Computed values

r2SCAN gives Zn2MgF6 (P-31m) a unit-cell edge length a of 5.097 Å, a c of 4.435 Å, a volumetric mass density of 4.478 g/cm³ and a nearest-neighbor distance averaged over all atoms of 2.019 Å.
r2SCAN predicts that Y3Ca (P-6m2) has a unit-cell edge length a of 3.685 Å, a c of 12.04 Å, a volumetric mass density of 3.597 g/cm³, a nearest-neighbor distance averaged over all atoms of 3.569 Å and a smallest separation between any yttrium atom and another atom of 3.530 Å.
r2SCAN predicts that HfNi2Si2 (I4/mmm) (at 20 GPa) has a unit-cell edge length a of 3.599 Å, a c of 9.435 Å, a volumetric mass density of 9.566 g/cm³, a nearest-neighbor distance averaged over all atoms of 2.307 Å, a minimum distance from Hf to its nearest neighbors of 2.777 Å and a longest Hf bond length in the first coordination shell of 2.967 Å.
r2SCAN predicts that CuLaO3 (R-3c) (+1.2% axial strain in the [0001] direction) has a unit-cell edge length a of 5.466 Å, a c of 13.33 Å, a volumetric mass density of 7.232 g/cm³, a nearest-neighbor distance averaged over all atoms of 2.053 Å, a minimum distance from Cu to its nearest neighbors of 1.946 Å and a longest Cu bond length in the first coordination shell of 1.946 Å. Experiment gives unstrained CuLaO3 (R-3c) a = 5.499, c = 13.217 Å (diffraction).
r2SCAN predicts that ZnMg5O6 (P-6m2) ((11-20)-plane biaxial strain: -1%) has a unit-cell edge length a of 3.462 Å, a c of 12.49 Å, a volumetric mass density of 3.586 g/cm³, a nearest-neighbor distance averaged over all atoms of 2.009 Å, a minimum distance from Mg to its nearest neighbors of 2.008 Å and a longest Mg bond length in the first coordination shell of 2.090 Å.
r2SCAN predicts that AlZn3Li2 (R-3m) has a unit-cell edge length a of 5.118 Å, a c of 12.54 Å, a volumetric mass density of 4.151 g/cm³, a nearest-neighbor distance averaged over all atoms of 2.705 Å and an avg. distance from Li to its 16 NNs of 3.034 Å.
r2SCAN gives Y2CN2O2 (P-3m1) ((0001)-plane biaxial strain: +1.5%) a unit-cell edge length a of 3.762 Å, a c of 8.101 Å, a volumetric mass density of 4.178 g/cm³, a nearest-neighbor distance averaged over all atoms of 1.813 Å, a minimum distance from C to its nearest neighbors of 1.230 Å and a longest C bond length in the first coordination shell of 1.230 Å.
r2SCAN predicts that MoMnIrSi (Imm2) (remark: doubtful) has a unit-cell edge length a of 4.233 Å, a b-axis lattice constant of 4.233 Å, a c of 5.987 Å, a volumetric mass density of 11.49 g/cm³, a nearest-neighbor distance averaged over all atoms of 2.592 Å and an avg. distance from Si to its 8 NNs of 2.592 Å.